DFT results

Sr2SnO4 (space group Cmce), Ti substituting for Sn, 1 in 4 by r2SCAN+rVV10 → computed widest DOS gap near the Fermi level EF 3.891 eV, computed gap between the highest occupied and lowest unoccupied levels 3.891 eV; vs experimental value: undoped Sr2SnO4 (Cmce): optical gap = 4.6 eV (roughly, at an unstated temperature, by optical absorption)